Relaxed structures from a DFT study of Pt on Si's site in Si2ON2 (Cmc21)

They can include metastable forms and reference structures, such as a clean host or a free molecule. Learned potentials proposed many of the starting structures, and made any amorphous part.

A periodic cell (N32O16PtSi31, charge -3, net moment 1 μB), relaxed in DD-RSH-CAM with forces of up to 0.13 eV/Å left:
80
Lattice="8.8846 -5.5009 0 -8.8846 -5.5009 0 0 -5.5009 -9.712" pbc="T T T"
Si 2.91 -12.952 -9.697
Si -1.599 -10.178 -9.71
Si 1.584 -10.191 -9.711
Si 2.814 -7.412 -9.703
O -4.465 -12.66 -9.55
O 4.47 -12.504 -9.63
Si 7.452 -10.217 -9.619
O -0.01 -9.926 -9.528
N -2.501 -14.433 -8.984
N -1.994 -11.679 -8.954
N 1.976 -11.677 -8.957
N 6.913 -11.739 -8.979
N 2.498 -8.966 -8.964
N -2.503 -8.932 -8.963
N 2.696 -14.368 -8.916
N 1.886 -6.305 -8.912
O 8.452 -10.136 -8.206
Si -1.356 -6.119 -7.379
Si -1.563 -11.803 -7.297
Si 1.606 -11.833 -7.294
Si -5.939 -9.05 -7.318
Si 2.879 -9.057 -7.297
Si 6.039 -9.061 -7.305
Si -2.809 -8.987 -7.265
Si 1.607 -6.305 -7.285
O 0.015 -12.061 -7.099
O 4.456 -9.288 -7.101
O -4.362 -9.263 -6.935
O 0.081 -6.667 -6.845
N -2.343 -7.508 -6.551
N -2.439 -13.061 -6.522
N 2.469 -13.074 -6.5
N -6.8 -10.328 -6.507
N -1.935 -10.302 -6.537
N 2.011 -10.33 -6.527
N 2.512 -7.578 -6.514
N 6.785 -10.334 -6.447
Si -1.546 -10.167 -4.87
Si 1.625 -10.188 -4.855
Si -5.981 -7.436 -4.868
Si -2.802 -7.408 -4.916
Si 2.887 -7.432 -4.867
Si 6.04 -7.418 -4.862
Si -1.577 -4.676 -4.858
Si 1.609 -4.678 -4.886
O 0.037 -9.944 -4.67
O -4.394 -7.186 -4.685
O 4.466 -7.159 -4.652
O 0.016 -4.42 -4.701
N 2.028 -11.686 -4.117
N -1.994 -11.645 -4.104
N -6.412 -8.92 -4.089
N -2.407 -8.9 -4.098
N 2.496 -8.913 -4.11
N 6.45 -8.904 -4.082
N -1.971 -6.156 -4.07
N 2.005 -6.166 -4.091
O -0.014 -12.19 -2.377
Si -2.83 -9.078 -2.429
Si 2.823 -9.075 -2.412
Si -7.328 -6.299 -2.449
Si -1.572 -6.313 -2.423
Si 1.604 -6.311 -2.43
Si 7.313 -6.309 -2.432
Si -2.881 -3.561 -2.434
Si 2.871 -3.543 -2.428
O -4.427 -9.3 -2.262
O 4.43 -9.33 -2.25
O 0.013 -6.543 -2.231
N 1.856 -10.291 -1.82
N -1.976 -10.336 -1.657
N -6.436 -7.567 -1.671
N -2.445 -7.573 -1.665
N 2.479 -7.553 -1.672
N 6.431 -7.586 -1.683
N -1.999 -4.825 -1.66
N 1.99 -4.812 -1.667
Pt 0.847 -10.12 -0.073
Si -2.893 -7.451 -0.008
Si -2.876 -1.918 -0.021

A periodic cell (N32O16PtSi31, charge -4), relaxed in DD-RSH-CAM:
80
Lattice="8.8846 -5.5009 0 -8.8846 -5.5009 0 0 -5.5009 -9.712" pbc="T T T"
Si 2.894 -12.96 -9.694
Si 1.585 -10.189 -9.708
Si 7.481 -10.165 -9.702
Si 2.856 -7.411 -9.693
O -4.42 -12.691 -9.64
O 4.457 -12.512 -9.622
O -0.012 -9.92 -9.542
N -2.517 -14.44 -8.996
N -1.982 -11.682 -8.976
N 1.969 -11.676 -8.953
N 6.91 -11.705 -9.023
N 2.504 -8.974 -8.961
N -2.503 -8.923 -8.984
N 2.676 -14.369 -8.916
N -6.783 -11.776 -8.844
O 8.432 -10.131 -8.145
Si -1.287 -6.03 -7.455
Si -1.57 -11.806 -7.314
Si 1.599 -11.839 -7.291
Si -5.945 -9.063 -7.325
Si 2.87 -9.059 -7.288
Si 6.029 -9.075 -7.326
Si -2.809 -8.97 -7.284
Si 1.657 -6.31 -7.292
O 0.006 -12.065 -7.098
O 4.446 -9.299 -7.094
O -4.362 -9.266 -6.956
O 0.108 -6.676 -6.905
N -1.939 -10.301 -6.564
N -2.342 -7.5 -6.576
N -2.456 -13.064 -6.546
N 2.457 -13.083 -6.499
N -6.788 -10.332 -6.485
N 2.002 -10.337 -6.518
N 2.5 -7.601 -6.477
N 6.758 -10.344 -6.448
Si -2.815 -7.407 -4.956
Si -1.561 -10.171 -4.894
Si -6.001 -7.431 -4.864
Si 6.029 -7.432 -4.883
Si -1.595 -4.688 -4.87
Si 1.599 -4.679 -4.881
Si 1.611 -10.19 -4.842
Si 2.879 -7.439 -4.848
O 0.02 -9.94 -4.683
O -4.41 -7.18 -4.698
O 0.001 -4.433 -4.701
O 4.461 -7.164 -4.642
N -1.998 -11.661 -4.142
N 2.009 -11.687 -4.1
N -6.444 -8.909 -4.082
N -2.436 -8.905 -4.138
N 2.482 -8.915 -4.099
N 6.429 -8.916 -4.092
N -1.979 -6.168 -4.085
N 2.005 -6.162 -4.082
Si -2.855 -9.079 -2.469
Si 7.275 -6.311 -2.457
O -0.05 -12.194 -2.395
Si 2.791 -9.082 -2.398
Si -7.367 -6.276 -2.418
Si -1.569 -6.319 -2.442
Si 1.608 -6.306 -2.423
Si -2.909 -3.57 -2.441
Si 2.841 -3.517 -2.423
O 4.405 -9.356 -2.251
O -4.455 -9.251 -2.29
O 0.016 -6.521 -2.248
N 1.788 -10.258 -1.823
N -2.066 -10.36 -1.711
N -6.474 -7.556 -1.654
N -2.418 -7.592 -1.697
N 6.4 -7.593 -1.703
N 2.49 -7.542 -1.676
N -2.006 -4.83 -1.678
N 1.99 -4.806 -1.663
Pt 0.762 -10.058 -0.048
Si -2.857 -7.469 -0.04
Si -1.603 -4.672 -0.015
Si -2.88 -1.896 -0.032

A periodic cell (N32O16PtSi31, net moment 2 μB), relaxed in DD-RSH-CAM with forces of up to 0.20 eV/Å left:
80
Lattice="8.8846 -5.5009 0 -8.8846 -5.5009 0 0 -5.5009 -9.712" pbc="T T T"
Si -2.966 -12.87 -9.694
Si -1.562 -10.171 -9.688
Si -2.832 -7.411 -9.7
O 4.48 -12.6 -9.606
Si 7.149 -10.103 -9.599
O -4.536 -12.539 -9.542
O 0.022 -9.943 -9.493
O -0.288 -15.108 -9.062
N 2.611 -14.388 -8.956
N 1.979 -11.72 -8.973
N 2.534 -9.013 -8.974
N 1.754 -6.414 -8.986
N -2.022 -11.652 -8.924
N 6.867 -11.642 -8.9
N -2.434 -8.898 -8.923
N 6.168 -8.884 -8.918
Si 1.576 -11.873 -7.311
Si -1.575 -11.806 -7.272
Si -5.977 -9.109 -7.303
Si -2.841 -9.055 -7.259
Si 2.84 -9.104 -7.289
Si 1.514 -6.366 -7.3
Si 5.944 -9.024 -7.226
Si -1.611 -6.28 -7.244
O -0.004 -12.113 -7.106
O -4.405 -9.36 -7.04
O -0.051 -6.547 -6.976
O 4.394 -9.315 -6.943
N -6.876 -10.377 -6.569
N 2.471 -13.122 -6.539
N -2.473 -13.037 -6.489
N 1.966 -10.376 -6.546
N -1.935 -10.302 -6.494
N 6.854 -10.288 -6.496
N -2.477 -7.557 -6.493
N 2.412 -7.616 -6.537
Si 1.605 -10.225 -4.88
Si -6.002 -7.494 -4.888
Si 2.878 -7.461 -4.896
Si -1.569 -4.655 -4.854
Si 1.588 -4.732 -4.905
Si -1.539 -10.153 -4.832
Si -2.857 -7.415 -4.831
Si 6.037 -7.386 -4.824
O 4.448 -7.161 -4.658
O 0.019 -4.441 -4.695
O 0.042 -9.926 -4.626
O -4.439 -7.209 -4.634
N 1.984 -11.742 -4.146
N -6.397 -8.992 -4.128
N 2.531 -8.973 -4.137
N -2.4 -8.887 -4.053
N 6.503 -8.866 -4.07
N 1.967 -6.225 -4.122
N -2.008 -6.131 -4.07
N -1.976 -11.624 -4.04
Si 2.98 -9.066 -2.49
Si -7.235 -6.395 -2.487
Si 1.562 -6.372 -2.462
Si 2.882 -3.649 -2.466
Si -2.852 -9.044 -2.403
Si -1.588 -6.306 -2.413
Si 7.356 -6.252 -2.382
Si -2.76 -3.517 -2.414
O -4.421 -9.38 -2.251
O 0.064 -11.948 -2.206
O 4.547 -9.23 -2.24
O -0.016 -6.625 -2.244
N 2.258 -10.45 -1.778
N -6.439 -7.677 -1.701
N 2.449 -7.633 -1.695
N 1.99 -4.893 -1.687
N -1.949 -10.271 -1.589
N -2.509 -7.537 -1.636
N 6.537 -7.547 -1.625
N -1.936 -4.804 -1.642
Pt 1.336 -10.141 -0.135
Si 2.912 -7.427 -0.042
Si 1.592 -4.732 -0.019
Si 2.817 -1.998 -0.033

A periodic cell (N32O16PtSi31, charge -2, net moment 2 μB), relaxed in DD-RSH-CAM with forces of up to 0.11 eV/Å left:
80
Lattice="8.8846 -5.5009 0 -8.8846 -5.5009 0 0 -5.5009 -9.712" pbc="T T T"
Si -2.978 -12.879 -9.689
Si -1.55 -10.174 -9.678
Si -2.847 -7.412 -9.691
O 4.478 -12.587 -9.627
O -4.524 -12.499 -9.581
Si 7.171 -10.088 -9.535
O 0.035 -9.938 -9.489
N 2.648 -14.415 -8.951
N 1.99 -11.722 -8.978
N 2.561 -8.998 -8.98
N 1.823 -6.361 -8.95
N -2 -11.667 -8.922
N 6.838 -11.657 -8.881
N -2.439 -8.91 -8.914
N 6.068 -8.901 -8.927
O -0.417 -15.102 -8.784
Si 1.6 -11.869 -7.315
Si -1.554 -11.818 -7.27
Si -5.971 -9.105 -7.339
Si 2.832 -9.071 -7.289
Si 1.534 -6.315 -7.335
Si -2.838 -9.058 -7.244
Si 5.929 -9.028 -7.228
Si -1.588 -6.266 -7.247
O 0.014 -12.109 -7.091
O -4.391 -9.356 -6.987
O -0.037 -6.526 -6.967
O 4.382 -9.294 -6.897
N 1.959 -10.356 -6.559
N 2.499 -13.11 -6.545
N -2.456 -13.046 -6.487
N -6.86 -10.354 -6.541
N -1.921 -10.312 -6.491
N 6.815 -10.301 -6.469
N -2.441 -7.565 -6.479
N 2.411 -7.587 -6.535
Si 1.629 -10.22 -4.876
Si -5.995 -7.493 -4.899
Si 2.884 -7.447 -4.906
Si 1.604 -4.722 -4.899
Si -1.522 -10.157 -4.825
Si -2.842 -7.421 -4.825
Si 6.044 -7.382 -4.821
Si -1.565 -4.656 -4.847
O 4.46 -7.131 -4.67
O 0.023 -4.44 -4.683
O 0.055 -9.914 -4.63
O -4.424 -7.211 -4.63
N 1.976 -11.758 -4.192
N 2.562 -8.955 -4.172
N -6.385 -8.982 -4.117
N 6.514 -8.861 -4.064
N 1.981 -6.212 -4.113
N -1.994 -6.137 -4.055
N -1.978 -11.619 -4.032
N -2.386 -8.893 -4.04
Si 2.963 -9.086 -2.495
Si -7.22 -6.344 -2.498
Si -2.831 -9.056 -2.382
Si 1.598 -6.363 -2.448
Si -1.567 -6.308 -2.399
Si 7.38 -6.258 -2.368
Si 2.886 -3.613 -2.448
Si -2.76 -3.51 -2.405
O 0.062 -12.048 -2.291
O 4.557 -9.206 -2.264
O -4.408 -9.364 -2.25
O 0.008 -6.601 -2.237
N 2.232 -10.425 -1.904
N -6.434 -7.651 -1.699
N 2.492 -7.607 -1.711
N 1.998 -4.87 -1.682
N -1.934 -10.28 -1.559
N -2.478 -7.547 -1.625
N 6.549 -7.55 -1.612
N -1.931 -4.805 -1.635
Pt 1.137 -10.076 -0.243
Si 2.909 -7.487 -0.028
Si 1.622 -4.723 -0.009
Si 2.8 -1.929 -0.019

A periodic cell (N32O16PtSi31, charge -2, net moment 2 μB), relaxed in HSE06 with forces of up to 0.15 eV/Å left:
80
Lattice="8.8846 -5.5009 0 -8.8846 -5.5009 0 0 -5.5009 -9.712" pbc="T T T"
Si -2.983 -12.874 -9.692
Si -1.548 -10.163 -9.68
Si -2.844 -7.387 -9.692
O 4.476 -12.519 -9.579
O -4.528 -12.441 -9.541
Si 7.234 -10.061 -9.545
O 0.038 -9.88 -9.454
N 1.958 -11.733 -8.99
N 2.589 -9.001 -8.994
N -6.209 -8.939 -8.976
N 1.772 -6.368 -8.977
N -1.978 -11.671 -8.934
N 6.906 -11.645 -8.902
N -2.466 -8.905 -8.927
N 6.06 -8.913 -8.947
O -0.4 -15.002 -8.728
Si 1.597 -11.88 -7.317
Si -1.55 -11.825 -7.274
Si -5.969 -9.121 -7.35
Si -2.845 -9.066 -7.25
Si 2.839 -9.082 -7.297
Si 1.528 -6.328 -7.344
Si 5.93 -9.038 -7.239
Si -1.583 -6.273 -7.246
O 0.014 -12.168 -7.055
O -4.394 -9.422 -6.964
O 4.386 -9.357 -6.878
O -0.036 -6.584 -6.919
N 2.529 -13.111 -6.56
N -6.886 -10.354 -6.558
N 1.933 -10.353 -6.57
N 2.444 -7.582 -6.553
N -2.488 -13.039 -6.501
N -1.89 -10.302 -6.507
N 6.838 -10.297 -6.478
N -2.48 -7.556 -6.496
Si 1.628 -10.216 -4.876
Si -5.995 -7.49 -4.902
Si 2.886 -7.443 -4.909
Si 1.601 -4.719 -4.906
Si -1.517 -10.144 -4.832
Si -2.849 -7.409 -4.829
Si 6.04 -7.371 -4.825
Si -1.563 -4.645 -4.848
O 0.026 -4.379 -4.655
O 0.06 -9.85 -4.6
O -4.43 -7.148 -4.598
O 4.457 -7.071 -4.64
N 1.941 -11.769 -4.203
N 2.595 -8.966 -4.181
N -6.355 -8.995 -4.131
N -2.415 -8.894 -4.054
N 6.483 -8.862 -4.071
N 1.947 -6.223 -4.127
N -1.967 -6.139 -4.065
N -1.952 -11.618 -4.045
Si 2.959 -9.101 -2.491
Si -7.232 -6.36 -2.499
Si 1.593 -6.377 -2.451
Si 2.893 -3.628 -2.453
Si -2.831 -9.065 -2.384
Si -1.565 -6.314 -2.4
Si 7.382 -6.26 -2.371
Si -2.768 -3.516 -2.404
O 0.057 -12.13 -2.27
O -4.405 -9.433 -2.224
O 4.552 -9.28 -2.22
O 0.005 -6.668 -2.207
N 2.177 -10.421 -1.9
N -6.4 -7.651 -1.711
N 2.526 -7.601 -1.724
N 1.968 -4.868 -1.695
N -1.896 -10.266 -1.571
N -2.511 -7.538 -1.638
N 6.511 -7.537 -1.625
N -1.898 -4.797 -1.646
Pt 1.102 -10.052 -0.236
Si 2.912 -7.484 -0.031
Si 1.619 -4.717 -0.013
Si 2.8 -1.919 -0.023

A periodic cell (N32O16PtSi31, charge -2), relaxed in HSE06 with forces of up to 0.10 eV/Å left:
80
Lattice="8.8846 -5.5009 0 -8.8846 -5.5009 0 0 -5.5009 -9.712" pbc="T T T"
Si -2.987 -12.875 -9.686
Si -1.552 -10.159 -9.678
Si -2.843 -7.382 -9.691
O 4.481 -12.503 -9.583
O -4.537 -12.457 -9.529
Si 7.257 -10.068 -9.533
O 0.034 -9.882 -9.459
N 2.667 -14.415 -8.983
N 1.957 -11.726 -8.992
N 2.592 -9.012 -8.996
N 1.713 -6.412 -8.991
N -1.989 -11.664 -8.931
N 6.912 -11.648 -8.896
N -2.467 -8.9 -8.927
N 6.083 -8.912 -8.942
O -0.366 -15.014 -8.713
Si -5.979 -9.114 -7.363
Si 1.515 -6.335 -7.35
Si 1.595 -11.879 -7.32
Si -1.556 -11.819 -7.273
Si -2.852 -9.062 -7.252
Si 2.838 -9.086 -7.3
Si 5.933 -9.037 -7.236
Si -1.585 -6.276 -7.239
O 0.01 -12.155 -7.059
O -4.401 -9.414 -6.975
O 4.387 -9.351 -6.884
O -0.042 -6.584 -6.9
N 2.516 -13.111 -6.556
N -6.884 -10.359 -6.57
N 1.938 -10.356 -6.567
N 2.439 -7.586 -6.557
N -2.485 -13.038 -6.498
N -1.901 -10.299 -6.503
N 6.835 -10.297 -6.475
N -2.483 -7.556 -6.492
Si 1.629 -10.217 -4.878
Si -5.993 -7.491 -4.903
Si 2.883 -7.444 -4.912
Si 1.603 -4.718 -4.917
Si -1.52 -10.141 -4.83
Si -2.847 -7.408 -4.824
Si 6.039 -7.369 -4.824
Si -1.562 -4.642 -4.847
O 0.027 -4.379 -4.663
O 0.059 -9.858 -4.603
O -4.428 -7.154 -4.598
O 4.454 -7.077 -4.644
N 1.958 -11.762 -4.193
N 2.589 -8.966 -4.174
N -6.353 -8.998 -4.133
N 6.487 -8.858 -4.069
N 1.948 -6.221 -4.133
N -1.971 -6.134 -4.062
N -1.96 -11.612 -4.042
N -2.405 -8.889 -4.047
Si 2.961 -9.097 -2.484
Si -7.226 -6.367 -2.495
Si 1.595 -6.373 -2.458
Si 2.901 -3.632 -2.457
Si -2.82 -9.061 -2.377
Si -1.566 -6.309 -2.398
Si 7.39 -6.26 -2.372
Si -2.766 -3.511 -2.404
O 0.062 -12.143 -2.291
O -4.395 -9.436 -2.224
O 4.553 -9.282 -2.222
O 0.006 -6.662 -2.211
N 2.179 -10.423 -1.877
N -6.394 -7.655 -1.713
N 2.53 -7.595 -1.728
N 1.972 -4.868 -1.697
N -1.862 -10.257 -1.569
N -2.511 -7.532 -1.632
N 6.51 -7.53 -1.625
N -1.899 -4.792 -1.644
Pt 1.078 -10.09 -0.255
Si 2.915 -7.472 -0.031
Si 1.616 -4.717 -0.015
Si 2.788 -1.931 -0.021
